With hybrid DFT (HSE06), we obtain for a Si-for-S substitution (Si(S)) (site 2 of 3) in GeS2 in Fdd2, orthorhombic (1 in 24) a calculated largest gap near EF of 2.695 eV and a calculated E_LUMO − E_HOMO of 2.695 eV. Measurements on undoped GeS2 (phase not stated) find a band gap of 3.4 eV.
Calculations on Bi6TeO12 in R-3 with r2SCAN+D3(BJ)-ATM yield a calculated largest gap near EF of 2.886 eV and a calculated E_LUMO − E_HOMO of 2.886 eV.
With hybrid DFT (HSE06), we obtain for an As-for-S substitution (As(S)) (site 3 of 4) in Ca2GeS4 in P2_1, monoclinic (1 in 16) a calculated largest gap near EF of 1.516 eV, a calculated E_LUMO − E_HOMO of 1.516 eV, a total spin magnetic moment of the cell of 1 Bohr magnetons and a maximum local spin moment of 0.397 Bohr magnetons.
With r2SCAN+SOC, we obtain for a neutral Te-on-Sb antisite in Na2AcSbTe4 in P2/m (32-atom cell) a calculated largest gap near EF of 0.637 eV and a calculated E_LUMO − E_HOMO of 0.000 eV.
With DFT (r2SCAN), we obtain for Al11RhO18 (aluminum rhodium oxide) in P1, triclinic (middle pair) (remark: doubtful: the cells may differ in a second way, such as a distortion that only some of them made, so their differences needn't come from the stated change) a calculated largest gap near EF of 1.573 eV and a calculated E_LUMO − E_HOMO of 1.573 eV.
Calculations on Br substituting for Te (site 3 of 3) in BaAg2GeSeTe3 in P1 (1 in 12) with DFT (LDA) yield a calculated largest gap near EF of 0.395 eV and a calculated E_LUMO − E_HOMO of 0.000 eV.
Calculations on a neutral Se vacancy (next to 1 Be) in BeCdHg6Se8 in P-42m (32-atom cell) with evGW@r2SCAN yield a calculated largest gap near EF of 1.039 eV and a calculated E_LUMO − E_HOMO of 1.039 eV.
With DFT (PBEsol), we obtain for a S-for-O substitution (S(O)) (site 2 of 8) in ordered Sr0.75Ca0.25HfO3 in Pm, monoclinic (1 in 24) a calculated largest gap near EF of 3.769 eV and a calculated E_LUMO − E_HOMO of 3.769 eV.
With DD-r2SCANH, we obtain for a neutral H interstitial (H(i)) in Mg3Cd2ZnS6 (magnesium cadmium zinc sulfide) in P3m1, trigonal (48-atom cell) a calculated largest gap near EF of 1.946 eV and a calculated E_LUMO − E_HOMO of 0.000 eV.
Calculations on SnSb2Te4 in R-3m with hybrid DFT (HSE06) yield a calculated largest gap near EF of 0.400 eV and a calculated E_LUMO − E_HOMO of 0.400 eV.
Calculations on SrZrAs2O8 in C2/m, monoclinic with DFT (r2SCAN) yield a calculated largest gap near EF of 4.188 eV and a calculated E_LUMO − E_HOMO of 4.188 eV.
Calculations on a Ti-for-Hf substitution (Ti(Hf)) in HfGeO4 in P4/nbm, tetragonal (1 in 8) with r2SCAN+D3(BJ)-ATM yield a calculated largest gap near EF of 2.538 eV and a calculated E_LUMO − E_HOMO of 2.538 eV.
Calculations on Ni substituting for Nb in fergusonite LaNbO4 in C2/c (1 in 4) with hybrid DFT (HSE06) yield a calculated largest gap near EF of 1.945 eV, a calculated E_LUMO − E_HOMO of 0.947 eV, a total spin magnetic moment of the cell of 5 Bohr magnetons and a maximum local spin moment of 2.152 Bohr magnetons. Measurements on LaNbO4 (C2/c) find an optical gap of 4.35 eV (from a fit that allows for excitons, at an unstated temperature, by diffuse reflectance, on a powder).
Calculations on a Sb-for-P substitution (Sb(P)) (site 4 of 4) in SrP3 (strontium phosphide) in C2/m, monoclinic (1 in 24) with DD-RSH-CAM yield a calculated largest gap near EF of 0.901 eV and a calculated E_LUMO − E_HOMO of 0.901 eV.
With DFT (r2SCAN), we obtain for an Al-for-C substitution (Al(C)) in Y2CN2O2 in P6_3/mmc, hexagonal (1 in 6) a calculated largest gap near EF of 2.957 eV and a calculated E_LUMO − E_HOMO of 0.000 eV.
With r2SCAN+rVV10, we obtain for Pd substituting for Zn in ZnWO4 in P2/c (1 in 4) a calculated largest gap near EF of 1.026 eV and a calculated E_LUMO − E_HOMO of 1.026 eV.
With DFT (PBEsol), we obtain for a neutral Si-on-Ti antisite defect (Si(Ti)) (site 1 of 2) in HfTi2SiO8 in Imm2, orthorhombic (48-atom cell) a calculated largest gap near EF of 1.659 eV and a calculated E_LUMO − E_HOMO of 1.659 eV.
Calculations on a Sr-for-Ba substitution (Sr(Ba)) in BaCrO4 (barium chromium oxide) in I4_1/amd, tetragonal (1 in 6) with hybrid DFT (HSE06) yield a calculated largest gap near EF of 3.806 eV and a calculated E_LUMO − E_HOMO of 3.806 eV. As measured, undoped BaCrO4 (Pnma) has a band gap of 2.63 eV.
Calculations on a neutral Li vacancy in Li2ZnGeO4 in Pmn21 (32-atom cell) with hybrid DFT (HSE06) yield a calculated largest gap near EF of 4.237 eV, a calculated E_LUMO − E_HOMO of 0.286 eV, a total spin magnetic moment of the cell of 1 Bohr magnetons and a maximum local spin moment of 0.404 Bohr magnetons.
With DFT (LDA), we obtain for AgAlTe2 in I-42d a calculated largest gap near EF of 1.041 eV and a calculated E_LUMO − E_HOMO of 1.041 eV. Measurements on it find a band gap of 2.35 eV (chalcopyrite).
With DFT (PBEsol), we obtain for a Ca-for-Cd substitution (Ca(Cd)) in wurtz-stannite Cu2CdSiS4 (1 in 4) a calculated largest gap near EF of 1.205 eV and a calculated E_LUMO − E_HOMO of 1.205 eV. In the lab, undoped Cu2CdSiS4 (orthorhombic, Pmn21) shows a band gap of 2.45 eV.
Calculations on Se substituting for Ti in LiNbO3-type ZnTiO3 in R3c (1 in 8) with hybrid DFT (HSE06) yield a calculated largest gap near EF of 3.990 eV and a calculated E_LUMO − E_HOMO of 3.990 eV. Experiment gives undoped ZnTiO3 (R-3) a band gap of 3.06 eV.
Calculations on an Ir-for-Lu substitution (Ir(Lu)) in LuTaO4 (lutetium tantalum oxide) in P2/c, monoclinic (1 in 4) with CAM-B3LYP yield a calculated largest gap near EF of 6.717 eV and a calculated E_LUMO − E_HOMO of 6.717 eV.
Calculations on a neutral Ga-on-P antisite defect (Ga(P)) in ordered Ga0.2Al0.8P0.8As0.2 in I-4, tetragonal (40-atom cell) with HSEsol yield a calculated largest gap near EF of 0.615 eV, a calculated E_LUMO − E_HOMO of 0.615 eV, a total spin magnetic moment of the cell of 2 Bohr magnetons and a maximum local spin moment of 0.298 Bohr magnetons.
With hybrid DFT (HSE06), we obtain for a neutral vacancy on the Ga sublattice (V(Ga)) (site 3 of 4) in ordered In0.2Ga0.8N in Cm, monoclinic (30-atom cell) (remark: doubtful) a calculated largest gap near EF of 0.543 eV. Experiment gives In0.2Ga0.8N (alloy, P63mc) a band gap of 2.66 eV (film, 45 nm, band-edge photoluminescence peak).
Calculations on a Pd-for-Rh substitution (Pd(Rh)) in AgRhF4 (silver rhodium fluoride) in Cmmm, orthorhombic (12.5% Pd) with DD-r2SCANH (remark: doubtful) yield a calculated largest gap near EF of 1.787 eV.
Calculations on In5GaAlP7 (indium gallium aluminum phosphide) in R3m, rhombohedral with hybrid DFT (HSE06) yield a calculated largest gap near EF of 1.458 eV and a calculated E_LUMO − E_HOMO of 1.458 eV.
Calculations on a Te-for-Cd substitution (Te(Cd)) in CdSnP2 chalcopyrite (1 in 8) with LC-ωPBE yield a calculated largest gap near EF of 5.284 eV and a calculated E_LUMO − E_HOMO of 5.284 eV. Measurements on undoped CdSnP2 (chalcopyrite, I-42d) find a band gap of 1.17 eV (direct, lowest interband transition A).
Calculations on Ge substituting for S in CuAu-ordered CuInS2 in P-4m2 (1 in 16) with HISS yield a calculated largest gap near EF of 0.806 eV and a calculated E_LUMO − E_HOMO of 0.806 eV. As measured, undoped CuInS2 (chalcopyrite, I-42d) has a band gap of 1.53 eV (300 K).
Calculations on a Bi-for-Se substitution (Bi(Se)) in zinc-blende BeSe (1 in 27) with BEEF-vdW yield a calculated largest gap near EF of 1.810 eV and a calculated E_LUMO − E_HOMO of 0.000 eV. Experimentally, undoped BeSe (F-43m) has a band gap of 4.2 eV.
With HISS, we obtain for bixbyite In2O3 in Ia-3 a calculated largest gap near EF of 3.543 eV and a calculated E_LUMO − E_HOMO of 3.543 eV. As measured, it has a band gap of 2.8 eV (indirect).
Calculations on ordered BiSbS0.5Te2.5 in P-1, triclinic with HSE06+D3(BJ) yield a calculated largest gap near EF of 0.365 eV and a calculated E_LUMO − E_HOMO of 0.365 eV.